C10H9NO (P21): calculated and measured properties

Volume: calculated: r²SCAN+rVV10 9.17 Å³/atom | measured: 10.08 Å³/atom (293 K, diffraction)